First-principles data

## Zr4HgC2Bi (P-6m2)
SOGGA results
remark: doubtful: it includes the strain energy of another functional's geometry
formation energy: -0.72 eV/atom

## Ni2 O6 Sc1 Ta1 (R3)
AM05 results
remark: doubtful
hole mass (harmonic mean over directions): 3.156 m_e

## Mn1 O4 S1 (Cmcm)
PBEsol results
magnetic moment: 0.83 μB/atom

## NaCuSe (Cmme), +1% biaxial strain in the (001) plane
r2SCAN results
remark: doubtful: it relaxed to a cell whose proportions differ from the given one's by over 8%
volume: 24.7 Å³/atom
experiment: unstrained NaCuSe (P4/nmm): volume = 19.11 Å³/atom (diffraction)